Compound	Symmetry	Theory	Remark	Result	experiment
GaAl5N6	R3	SevenNet-l3i5+D3(BJ) (machine-learned potential)	-	G_VRH 112.2 GPa; VRH Young's modulus 283.5 GPa; C11 364.1 GPa; C12 142.9 GPa; C13 106.6 GPa; C33 361.3 GPa	-
ordered Ga0.8Al0.2P	I-4m2	PET-MAD-S 1.6 (machine-learned potential)	-	G_VRH 48.96 GPa; VRH Young's modulus 121.6 GPa; C11 153.3 GPa; C12 25.78 GPa; C13 56.55 GPa; C33 123.3 GPa	-
Lu2NiSi3	P-6m2	PET-OMat-S (machine-learned potential)	-	G_VRH 44.91 GPa; VRH Young's modulus 117.0 GPa; C11 170.7 GPa; C12 102.0 GPa; C13 66.31 GPa; C33 113.4 GPa	-
Co6IrNi	P-6m2	PET-OMat-S (machine-learned potential)	-	G_VRH 95.86 GPa; VRH Young's modulus 243.6 GPa; C11 312.6 GPa; C12 120.2 GPa; C13 95.60 GPa; C33 343.7 GPa	-
PtSTe	F-43m	r2SCAN	-	G_VRH 25.19 GPa; VRH Young's modulus 64.84 GPa; C11 74.35 GPa; C12 38.89 GPa; C44 31.87 GPa	-
rock-salt KCl	Fm-3m	PBE	-	G_VRH 9.23 GPa; VRH Young's modulus 23.28 GPa; C11 36.16 GPa; C12 6.33 GPa; C44 6.62 GPa	shear modulus = 9.47 GPa (300 K, isotropic average from single-crystal constants), Young's modulus = 24.25 GPa (NaCl structure, polycrystal, 298 K, Voigt-Reuss-Hill average of single-crystal constants, from single-crystal elastic constants), C11 = 40.69 GPa (NaCl type, single crystal, 298 K, adiabatic), C12 = 6.6 GPa (single crystal, 300 K), C44 = 6.31 GPa (NaCl type, single crystal, 298 K, adiabatic)
L12 TaCo3	Pm-3m	EAM (force field)	-	G_VRH 81.36 GPa; VRH Young's modulus 217.8 GPa; C11 289.9 GPa; C12 193.0 GPa; C44 115.2 GPa; Poisson's ratio (Hill) 0.339	-
MgGeN2	P3m1	LDA	-	G_VRH 70.97 GPa; VRH Young's modulus 181.8 GPa; C11 250.8 GPa; C12 97.16 GPa; C13 66.04 GPa	-
BaZrO2Se	P4/mmm	PBEsol	-	G_VRH 62.25 GPa; VRH Young's modulus 156.7 GPa; C11 245.9 GPa; C12 119.8 GPa; C13 27.34 GPa	-
LiAu2N	P4/mmm	MACE-MPA-0 (machine-learned potential)	-	G_VRH 21.46 GPa; VRH Young's modulus 57.78 GPa; C11 146.6 GPa; C12 51.18 GPa; C13 24.35 GPa; C33 93.43 GPa	-
CrWSb2	P-3m1	MACE-MPA-0 (machine-learned potential)	doubtful: it relaxed to a cell whose proportions differ from the given one's by over 8%	G_VRH 39.80 GPa; VRH Young's modulus 102.8 GPa; C11 105.2 GPa; C12 55.84 GPa; C13 105.4 GPa; C33 166.9 GPa	-
WSiC2	R3m	MACE-MPA-0 (machine-learned potential)	-	G_VRH 87.21 GPa; VRH Young's modulus 224.5 GPa; C11 317.1 GPa; C12 85.48 GPa; C13 123.4 GPa; C33 282.2 GPa	-